IrSn2 (Fm-3m), W substituting for Sn, 1 in 16 | r2SCAN+SOC (remark: doubtful) | substitution energy 0.49 eV
TiMo3 (#65), (010) slab, 6.7 Å thick film | TASK | work function 4.33 eV
CaSnO3 (R-3), Pb substituting for Sn, 1 in 8 | DFT-r2SCAN | lattice constant a 5.528 Å | lattice constant c 15.30 Å | mean distance from the doped site to its 6 nearest neighbours 2.187 Å | change in volume per atom 0.985 %
KBiS2 (potassium bismuth disulfide) (#164), (10-10) slab, 10.5 Å thick film | DFT-r2SCAN | theoretical band gap 1.85 eV; vs experiment: bulk KBiS2 (R-3m): band gap 1.55 eV (powder, diffuse reflectance)
In4AlP3As2 (I-4m2) | SG4 | mean electron effective mass 0.05 m_e
MnFe2Al3 (P4/mmm) | PET-OMat-S (machine-learned potential) | bulk modulus 155 GPa
VMo2 (Cmcm) | DFT (LDA) (remark: doubtful: it includes the strain energy of another functional's geometry) | formation energy -0.10 eV/atom
Na2HgBr4 (#65), neutral vacant Na site, 28-atom simulation cell | DFT-r2SCAN | mean outward shift of the defect site's first shell of neighbours 0.031 Å | largest shift of a host atom 0.116 Å
HfRhNiZn (#119) | MACE-MPA-0 (machine-learned potential) | volume 14.8 Å³/atom
Ni2TlSe2 (I4/mmm) | DFT (LDA) | density of states within about 0.4 eV of the Fermi level 0.963 states/eV per atom
Al6AsSb5 (#8), neutral vacant Al site (site 1 of 6), 48-atom supercell, referenced to the pure elements | DFT-PBEsol (remark: doubtful: it relaxed to a cell whose proportions differ from the given one's by over 8%) | formation energy 2.33 eV
Ba3HfSn2O9 (P-3m1) | DFT-r2SCAN | formation energy -2.88 eV/atom
LaTaN2O (#26), neutral O self-interstitial, 40-atom supercell, referenced to the pure elements | DFT (LDA) (remark: doubtful: it includes the strain energy of another functional's geometry) | formation energy -1.21 eV
SrZnO2 (strontium zincate) (#152) | MACE-MPA-0 (machine-learned potential) | bulk modulus 88 GPa
Zr5RhZn4 (#123), neutral vacant Zn site (8-fold site), 40-atom supercell, referenced to the pure elements | DFT-PBEsol | formation energy 1.68 eV
matlockite-type barium hydride chloride | DFT-PBEsol | hole mass (harmonic mean over directions) 1.208 m_e | shear modulus (Hill average) 19.01 GPa | Young's modulus (Hill average) 48.78 GPa | elastic constant C11 69.15 GPa | elastic constant C12 22.85 GPa | elastic constant C13 27.46 GPa
RbH (Pm-3m), neutral Rb vacancy, 32-atom cell, Rb-rich | DFT-r2SCAN | formation energy 2.32 eV
cristobalite-type germanium oxide (#92), neutral vacant Ge site, 24-atom supercell, Ge-rich conditions | PET-OMat-S (machine-learned potential) | formation energy 11.40 eV
IrNiO4 (#13), (001) slab, 7.5 Å thick film | DFT-HSE06 | ionization energy 6.66 eV
YSc2RhAl3Si2 (#38), neutral vacant Sc site, 36-atom supercell, referenced to the pure elements | SCAN+rVV10 (remark: doubtful: it includes the strain energy of another functional's geometry) | formation energy 3.43 eV
ScAgSe2 (#164), (10-10) slab, 13.4 Å thick film | DFT-r2SCAN | surface energy 0.59 J/m2
BaSr5TiO8 (#71), pair in the far arrangement | rigid-ion Morse (force field) | interaction energy of the pair (negative for attraction) -0.063 eV
PdTe2 (palladium ditelluride) (#62), Se replacing Te (site 2 of 2), 1 in every 16 substituted | PET-OMAD-S (machine-learned potential) | substitution energy 0.14 eV
RbSe (#157), Cs replacing Rb (site 1 of 2), 1 in every 18 substituted | WC (remark: doubtful: it includes the strain energy of another functional's geometry) | substitution energy -0.04 eV